Computed values

- Cd3Se2Te (Cmc21), -3.6% uniaxial strain along [100]: DFT (r2SCAN) volume per atom 30.5 Å3/atom
- trigonal InGaSb2 (P3m1, trigonal): DFT (LDA) volume per atom 30.7 Å3/atom
- AlB2-type MgB2 (P6/mmm, hexagonal): PBEsol+D3(BJ) volume per atom 9.2 Å3/atom [measured: volume 9.68 Å³/atom (diffraction)]
- 2H graphite (C): rev-vdW-DF2 volume per atom 8.7 Å3/atom [measured: volume 8.82 Å³/atom (diffraction)]
- Ca2OF2 (Cmmm), at 1.5 GPa: DFT-PBEsol volume per atom 13.9 Å3/atom
- ThAu (Cmcm), +0.5% biaxial strain in the (001) plane: MACE-MPA-0 (machine-learned potential) volume per atom 26.5 Å3/atom
- monoclinic CoPdNi2Si2Ge2 (Pm, monoclinic): DFT (r2SCAN) volume per atom 13.2 Å3/atom
- monoclinic Tl3AsSe2S (Cm, monoclinic), +2.25% (001) biaxial strain: DFT-PBEsol volume per atom 27.6 Å3/atom
- orthorhombic Hf2ZrTiO8 (Amm2, orthorhombic): SevenNet-l3i5 (machine-learned potential) volume per atom 11.2 Å3/atom
- Hf2Au (I4/mmm): PET-OMAD-S (machine-learned potential) volume per atom 19.8 Å3/atom [measured: volume 20.19 Å³/atom (diffraction)]
- ScB3N4 (C2/m): rev-vdW-DF2 volume per atom 10.0 Å3/atom
- orthorhombic RuNiAl2 (Cmmm, orthorhombic), P4/mmm ordering, 67% unlike pairs: TPSS volume per atom 12.6 Å3/atom
- rhombohedral PdCoSe2 (R-3m, rhombohedral): DFT-PBE volume per atom 18.6 Å3/atom
- CaF2-type CoSi2, under 1.5 GPa pressure: GFN1-xTB (tight binding) volume per atom 13.6 Å3/atom [measured: CoSi2 (Fm-3m) at ambient pressure: volume 12.87 Å³/atom (diffraction)]
- orthorhombic TiNbMo2 (Imm2, orthorhombic), -1.5% (001) biaxial strain: DFT-PBE volume per atom 16.2 Å3/atom
- trigonal GeSi3C3Sn (P3m1, trigonal): GFN1-xTB (tight binding) volume per atom 14.1 Å3/atom
- monoclinic TiWAl6 (C2/m, monoclinic): DFT-PBEsol volume per atom 15.1 Å3/atom
- tetragonal HgInAlTe4 (I-4, tetragonal), uniaxial strain ∥ [110]: +1.2%: MACE-MPA-0 (machine-learned potential) volume per atom 35.6 Å3/atom
- monoclinic Sc3GaP4 (Cm, monoclinic): PET-MAD-S 1.6 (machine-learned potential) volume per atom 24.6 Å3/atom
- monoclinic SnGeSi2O8 (Pm, monoclinic), uniaxial strain ∥ [001]: +2.4%: MACE-MPA-0 (machine-learned potential) volume per atom 9.6 Å3/atom
- TaNbW2O8 (Cmmm): PET-OMAD-S (machine-learned potential) volume per atom 11.4 Å3/atom
- rhombohedral Mg2TiSiO6 (R3, rhombohedral): SevenNet-0 (machine-learned potential) volume per atom 9.8 Å3/atom
- InTe-II, under 2 GPa pressure: PET-OMat-S (machine-learned potential) volume per atom 29.8 Å3/atom [measured: InTe (Fm-3m) at ambient pressure: volume 29.22 Å³/atom (diffraction)]
- orthorhombic TiPO4 (Cmcm, orthorhombic), -0.5% (010) biaxial strain: DFT-PBEsol volume per atom 10.6 Å3/atom [measured: unstrained TiPO4 (Cmcm): volume 11.09 Å³/atom (diffraction)]
- tetragonal Mn2FeCo (P4/mmm, tetragonal), uniaxial strain ∥ [001]: -1%: MACE-MPA-0 (machine-learned potential) volume per atom 11.7 Å3/atom
- cubic Mg4PbSiO8 (F-43m, cubic), +2% (111) biaxial strain: MACE-MPA-0 (machine-learned potential) volume per atom 11.4 Å3/atom
- tetragonal CsErSe4 (P4/nbm, tetragonal), uniaxial strain ∥ [001]: +1.6%: DFT-PBEsol (remark: not the ground state) volume per atom 28.5 Å3/atom
- Hg2PI (R3m), +1.2% uniaxial strain along [11-20]: PBE+D3(BJ) volume per atom 31.9 Å3/atom
- Ti2SiGe3 (C2), -1% uniaxial strain along [001]: DFT-PBE volume per atom 15.6 Å3/atom
- monoclinic Co3Ni2Si10 (C2/m, monoclinic): GFN1-xTB (tight binding) volume per atom 14.1 Å3/atom
- orthorhombic Ta2VCN2 (Amm2, orthorhombic): AM05 volume per atom 10.9 Å3/atom
- monoclinic MgCd2HgTe4 (Cm, monoclinic): DFT (r2SCAN) volume per atom 35.0 Å3/atom